When Mn8Sb16O33 (space group P1) is calculated with r2SCAN+U (remark: the magnetic order is undecided), the highest magnetic moment on any atom is 4.19 Bohr magnetons, the μ_0M_s is 0.23 T and the magnetic energy difference ΔE = E_other − EFM (lowest-energy other order) is -15 meV per magnetic atom.

We ran r²SCAN on Ba3Sr2Sc4NbO13 (space group P2/m) (remark: the magnetic order is undecided) and found that its highest magnetic moment on any atom is 0.04 Bohr magnetons, its μ_0M_s is 0.03 T and its Fermi-level spin polarization magnitude is 57 %.

We ran r²SCAN on Ba2La2Cu2Ti2O11 (space group P4/mmm) and found that its highest magnetic moment on any atom is 0.50 Bohr magnetons and its μ_0M_s is 0.00 T.

We ran r²SCAN on BaTcO3 (space group Pm-3m) and found that its highest magnetic moment on any atom is 1.50 Bohr magnetons, its μ_0M_s is 0.00 T and its magnetic energy difference ΔE = E_other − EFM (lowest-energy other order) is -412 meV per magnetic atom.

We ran r2SCAN+U on elpasolite K2NaCrF6 (remark: the magnetic order is undecided) and found that its highest magnetic moment on any atom is 2.40 Bohr magnetons, its μ_0M_s is 0.25 T and its magnetic energy difference ΔE = E_other − EFM (lowest-energy other order) is 0.0 meV per magnetic atom.

We ran r²SCAN on GdO (space group P3m1) (remark: the magnetic order is undecided) and found that its highest magnetic moment on any atom is 7.60 Bohr magnetons, its μ_0M_s is 0.91 T, its Fermi-level spin polarization magnitude is 14 % and its magnetic energy difference ΔE = E_other − EFM (lowest-energy other order) is -2 meV per magnetic atom.

When Co4AlSi3 (space group Im-3m) is calculated with r²SCAN, the highest magnetic moment on any atom is 0.89 Bohr magnetons, the μ_0M_s is 0.43 T, the Fermi-level spin polarization magnitude is 63 % and the magnetic energy difference ΔE = E_other − EFM (lowest-energy other order) is 99 meV per magnetic atom.

We ran r2SCAN+U on TiBO3 (space group C2/c) (remark: the magnetic order is undecided) and found that its highest magnetic moment on any atom is 0.75 Bohr magnetons, its μ_0M_s is 0.25 T and its magnetic energy difference ΔE = E_other − EFM (lowest-energy other order) is 0.0 meV per magnetic atom.

When Mn6Ga2Al5Sn (space group P4/nmm) is calculated with r²SCAN, the highest magnetic moment on any atom is 3.34 Bohr magnetons, the μ_0M_s is 0.00 T, the Fermi-level spin polarization magnitude is 0.00 % and the magnetic energy difference ΔE = E_other − EFM (lowest-energy other order) is -41 meV per magnetic atom.

When ScTe3 (space group P3m1) is calculated with r2SCAN+D4, the highest magnetic moment on any atom is 1.12 Bohr magnetons, the μ_0M_s is 0.00 T, the Fermi-level spin polarization magnitude is 0.00 % and the magnetic energy difference ΔE = E_other − EFM (lowest-energy other order) is -57.2 meV per magnetic atom.

When Co2Ni13 (space group P-1) is calculated with r²SCAN, the highest magnetic moment on any atom is 2.00 Bohr magnetons, the μ_0M_s is 0.97 T, the Fermi-level spin polarization magnitude is 72 % and the magnetic energy difference ΔE = E_other − EFM (lowest-energy other order) is 51 meV per magnetic atom.

When La3SmNi4 (space group P3m1) is calculated with r²SCAN (remark: 4f moments left out), the highest magnetic moment on any atom is 0.16 Bohr magnetons, the μ_0M_s is 0.01 T, the Fermi-level spin polarization magnitude is 3 % and the magnetic energy difference ΔE = E_other − EFM (lowest-energy other order) is 7 meV per magnetic atom.

When Ba8Cu4(BO4)(AsO4)6(ClO4) (space group Pm) is calculated with r2SCAN+U, the highest magnetic moment on any atom is 0.70 Bohr magnetons, the μ_0M_s is 0.00 T and the magnetic energy difference ΔE = E_other − EFM (lowest-energy other order) is -20.3 meV per magnetic atom.

When Ni3MnO4 (space group Pm-3m) is calculated with r2SCAN+U, the highest magnetic moment on any atom is 4.16 Bohr magnetons, the μ_0M_s is 0.00 T and the magnetic energy difference ΔE = E_other − EFM (lowest-energy other order) is -84 meV per magnetic atom.

We ran r²SCAN on Sc6SbSe4 (space group Cmcm) (remark: the magnetic order is undecided) and found that its highest magnetic moment on any atom is 0.09 Bohr magnetons, its μ_0M_s is 0.03 T, its Fermi-level spin polarization magnitude is 6 % and its magnetic energy difference ΔE = E_other − EFM (lowest-energy other order) is 1 meV per magnetic atom.

When MgNiO2 (space group R-3m) is calculated with r2SCAN+U, the highest magnetic moment on any atom is 1.69 Bohr magnetons, the μ_0M_s is 0.00 T and the magnetic energy difference ΔE = E_other − EFM (lowest-energy other order) is -2.8 meV per magnetic atom.

When CaCoSi2O6 pyroxene is calculated with r2SCAN+U, the highest magnetic moment on any atom is 2.63 Bohr magnetons, the μ_0M_s is 0.00 T and the magnetic energy difference ΔE = E_other − EFM (lowest-energy other order) is -2 meV per magnetic atom. As measured, it has an ordered moment of 3.3 μB (for Co, neutron powder diffraction).

We ran r²SCAN on CmZnPO (space group R-3m) and found that its highest magnetic moment on any atom is 6.35 Bohr magnetons, its μ_0M_s is 0.00 T and its magnetic energy difference ΔE = E_other − EFM (lowest-energy other order) is -27 meV per magnetic atom.

When Co16Al15B (space group Fm-3m) is calculated with r²SCAN, the highest magnetic moment on any atom is 0.70 Bohr magnetons, the μ_0M_s is 0.00 T, the Fermi-level spin polarization magnitude is 0.00 % and the magnetic energy difference ΔE = E_other − EFM (lowest-energy other order) is -7 meV per magnetic atom.

When Na3Dy4Cu24ZnO32 (space group I23) is calculated with r2SCAN+U (remark: 4f moments left out), the highest magnetic moment on any atom is 0.57 Bohr magnetons, the μ_0M_s is 0.00 T, the Fermi-level spin polarization magnitude is 0.00 % and the magnetic energy difference ΔE = E_other − EFM (lowest-energy other order) is -53 meV per magnetic atom.

We ran r2SCAN+U on FeTi2O6 (space group P4_2/mnm) and found that its highest magnetic moment on any atom is 3.39 Bohr magnetons, its μ_0M_s is 0.00 T and its magnetic energy difference ΔE = E_other − EFM (lowest-energy other order) is -6.3 meV per magnetic atom.

When Co11Ni2In (space group P4/nmm) is calculated with r²SCAN (remark: the magnetic order is undecided), the highest magnetic moment on any atom is 2.01 Bohr magnetons, the μ_0M_s is 1.49 T, the Fermi-level spin polarization magnitude is 54 % and the magnetic energy difference ΔE = E_other − EFM (lowest-energy other order) is -1 meV per magnetic atom.

When Ge31TcTe8Se24 (space group R3m) is calculated with r2SCAN+rVV10, the highest magnetic moment on any atom is 3.52 Bohr magnetons, the μ_0M_s is 0.00 T and the magnetic energy difference ΔE = E_other − EFM (lowest-energy other order) is -43 meV per magnetic atom.

We ran r²SCAN on CsBaTa3Ru8In2Sn5 (space group Pmm2) (remark: the magnetic order is undecided) and found that its highest magnetic moment on any atom is 0.07 Bohr magnetons, its μ_0M_s is 0.02 T and its Fermi-level spin polarization magnitude is 25 %.

We ran r²SCAN on Pt2CoGa (space group P2/m) (remark: the magnetic order is undecided) and found that its highest magnetic moment on any atom is 2.13 Bohr magnetons, its μ_0M_s is 0.47 T, its Fermi-level spin polarization magnitude is 48 % and its magnetic energy difference ΔE = E_other − EFM (lowest-energy other order) is 1.9 meV per magnetic atom.

When VW3C4 (space group P6_3/mmc) is calculated with r²SCAN (remark: the magnetic order is undecided), the highest magnetic moment on any atom is 0.64 Bohr magnetons, the μ_0M_s is 0.11 T, the Fermi-level spin polarization magnitude is 50 % and the magnetic energy difference ΔE = E_other − EFM (lowest-energy other order) is 3 meV per magnetic atom.

We ran r2SCAN+U on Fe31O48 (space group R3) and found that its highest magnetic moment on any atom is 3.93 Bohr magnetons, its μ_0M_s is 0.03 T and its magnetic energy difference ΔE = E_other − EFM (lowest-energy other order) is -239 meV per magnetic atom.

When Mg4MnRh6P6 (space group Im-3m) is calculated with r²SCAN, the highest magnetic moment on any atom is 3.96 Bohr magnetons, the μ_0M_s is 0.00 T, the Fermi-level spin polarization magnitude is 0.00 % and the magnetic energy difference ΔE = E_other − EFM (lowest-energy other order) is -5.2 meV per magnetic atom.

When Nb11FeSi24 (space group C222) is calculated with r²SCAN, the highest magnetic moment on any atom is 2.09 Bohr magnetons, the μ_0M_s is 0.00 T, the Fermi-level spin polarization magnitude is 0.00 % and the magnetic energy difference ΔE = E_other − EFM (lowest-energy other order) is -30 meV per magnetic atom.

When Ca7AgMg16F48 (space group C2/m) is calculated with r2SCAN0 (remark: the magnetic order is undecided), the highest magnetic moment on any atom is 0.70 Bohr magnetons and the μ_0M_s is 0.01 T.

We ran r²SCAN on Ti2FeCo5 (space group P4/mmm) and found that its highest magnetic moment on any atom is 2.93 Bohr magnetons, its μ_0M_s is 1.01 T, its Fermi-level spin polarization magnitude is 24 % and its magnetic energy difference ΔE = E_other − EFM (lowest-energy other order) is 47 meV per magnetic atom.

We ran r²SCAN on NaTl3Cr2V2Cl12 (space group P1) (remark: the magnetic order is undecided) and found that its highest magnetic moment on any atom is 3.37 Bohr magnetons, its μ_0M_s is 0.00 T and its magnetic energy difference ΔE = E_other − EFM (lowest-energy other order) is -81 meV per magnetic atom.